Simulation summary

SnPt$_{2}$S$_{2}$Te$_{2}$Se$_{2}$, sheet
functional: DFT (LDA)
energy of mixing from SnPt2S2Se4 and SnPt2S2Te4 as such sheets: 2.559 meV/atom

Ga$_{5}$BAs$_{6}$ (Pmm2, orthorhombic)
functional: PBE+D3
calculated widest gap near the Fermi level: 0.651 eV
calculated gap between filled and empty levels: 0.651 eV

TiW (Cmmm, orthorhombic), (010) facet, 6.8 Å slab
functional: DFT-PBEsol
work function: 4.78 eV

HfO2 (P42/nmc), (100) surface, 3.6 Å film
functional: SevenNet-0 (machine-learned potential)
surface energy: 0.89 J/m2

NbMo$_{3}$Se$_{8}$ (P-6m2, hexagonal), tantalum on the niobium site, site fraction 1/4
functional: PBE+D3(BJ)
lattice constant a: 3.314 Å
lattice constant c: 25.33 Å
mean distance from the doped site to its 6 nearest neighbours: 2.569 Å
change in volume per atom: 0.036 %

β-Si$_{3}$N$_{4}$, (0001) facet, 4.4 Å slab
functional: PW91
remark: doubtful: it includes the strain energy of another functional's geometry
surface energy: 2.83 J/m2
measured: Si3N4 (phase not stated): mean surface energy 1.8 J/m² (clean powder)

YAl$_{2}$ (Fd-3m, cubic), gallium on the aluminum site, site fraction 1/16
functional: DFT (r2SCAN)
remark: doubtful
density of states within about 0.4 eV of the Fermi level: 0.448 states/eV per atom

WMoS$_{3}$Se (P3m1, trigonal)
functional: PW91
calculated widest gap near the Fermi level: 0.409 eV
calculated gap between filled and empty levels: 0.409 eV

WO$_{2}$, sheet
functional: DFT-PBE
electron affinity: 4.92 eV

InGaAlP$_{3}$ (P3m1, trigonal), (11-20) facet, 4.0 Å slab
functional: HSE03
calculated smallest direct gap: 2.702 eV

ordered Si$_{0.75}$Ge$_{2.25}$N$_{4}$ (P1, triclinic)
functional: SevenNet-l3i5 (machine-learned potential)
formation energy: -0.34 eV/atom

MoWSe4 (P-3m1), Sb substituting for W, 1 in 6
functional: PBE+D3(BJ)
lattice constant a: 3.324 Å
lattice constant c: 25.46 Å
mean distance from the doped site to its 6 nearest neighbours: 2.729 Å
change in volume per atom: 2.422 %

reidite (ZrSiO$_{4}$), (001) facet, 5.3 Å slab
functional: SevenNet-l3i5 (machine-learned potential)
surface energy: 0.88 J/m2

ilmenite-type NaBiO$_{3}$
functional: PW91
formation energy: -1.12 eV/atom

GeHfO$_{4}$ (P6$_{3}$mc, hexagonal), hydrogen on the oxygen site (site 1 of 2), site fraction 1/24
functional: DFT (LDA)
net spin moment of the cell: 1 μB
largest spin moment on one atom: 0.330 μB

Rb$_{3}$Au$_{3}$Sb$_{2}$ (R-3m, rhombohedral)
functional: DFT-PBEsol
remark: doubtful
static dielectric constant: 17.2

LiAgF$_{2}$ (Pmn2$_{1}$, orthorhombic), (110) facet, 8.5 Å slab
functional: DFT-PBE
mean distance to the nearest neighbour: 1.928 Å
distance between the film's outermost nuclei: 7.235 Å
shortest distance between two atoms: 1.824 Å

GeSb2S4 (R3m), neutral Sb interstitial, 28-atom cell, from the pure elements
functional: rev-vdW-DF2
formation energy: 2.08 eV

SrCaHfRuO$_{6}$ (I-4, tetragonal)
functional: PBE+rVV10L
density of states within about 0.4 eV of the Fermi level: 0.294 states/eV per atom
spin polarisation near the Fermi level: -76.37 %
largest spin moment on one atom: 1.401 μB

L12 Fe3Pt (Pm-3m), (111) surface, 8.6 Å film
functional: DFT-PBE
spin polarisation near the Fermi level: -76.82 %
largest spin moment on one atom: 2.853 μB

TaSn$_{2}$S$_{5}$Se (Cm, monoclinic)
functional: DFT (LDA)
density of states within about 0.2 eV of the Fermi level: 0.214 states/eV per atom

α-HGaO$_{2}$ (Pnma, orthorhombic), (010) facet, 7.4 Å slab
functional: DFT (LDA)
remark: doubtful: it includes the strain energy of another functional's geometry
surface energy: 1.94 J/m2

ordered InTe$_{0.75}$S$_{0.25}$, sheet
functional: DFT (LDA)
remark: doubtful
ionization potential: 5.21 eV

Ge$_{2}$N$_{2}$O (Imm2, orthorhombic)
functional: DFT-PBE
volume: 14.3 Å³/atom
measured: Ge2N2O (Cmc21): volume 13.68 Å³/atom (diffraction)

Cd$_{3}$HgTe$_{3}$S (Cm, monoclinic)
functional: hybrid DFT (HSE06)
remark: doubtful: it includes the strain energy of another functional's geometry
energy of mixing from Cd3HgTe4 and Cd3HgS4 in the Cm structure: 32.07 meV/atom

ordered Hg$_{0.2}$Mg$_{0.8}$S (Cm, monoclinic), bromine on the sulfur site (site 2 of 5), site fraction 1/15
functional: DFT-PBE
remark: doubtful
net spin moment of the cell: 0.334 μB
largest spin moment on one atom: 0.035 μB

Al$_{4}$PAsSb$_{2}$ (Cm, monoclinic)
functional: DFT-PBEsol
volume: 25.3 Å³/atom

ZrSeTe (P3m1), sheet, 3 layers
functional: vdW-DF-C09
density of states within about 0.2 eV of the Fermi level: 0.221 states/eV per atom

Hf$_{3}$CN$_{2}$ (P-3m1, trigonal), neutral hafnium vacancy (next to 6 N), 24-site supercell
functional: DFT-PBE
mean outward shift of the defect site's first shell of neighbours: 0.113 Å
largest shift of a host atom: 0.113 Å

L11 NiCu, (10-10) facet, 3.6 Å slab
functional: DFT-PBEsol
mean distance to the nearest neighbour: 2.383 Å
distance between the film's outermost nuclei: 2.498 Å
shortest distance between two atoms: 2.318 Å

ordered AlW$_{0.5}$Mo$_{1.5}$ (P2/m, monoclinic)
functional: SevenNet-0 (machine-learned potential)
shear modulus (Hill average): 19.56 GPa
Young's modulus (Hill average): 56.81 GPa
highest zone-centre vibration of the computed cell: 289.3 cm⁻¹
Poisson's ratio (Hill average): 0.452
longitudinal speed of sound in a polycrystal: 4.922 km/s
transverse speed of sound in a polycrystal: 1.456 km/s

Pt$_{4}$Ag$_{4}$Mg$_{3}$Pb (Pmm2, orthorhombic)
functional: DFT-PBE
density of states within about 0.4 eV of the Fermi level: 0.365 states/eV per atom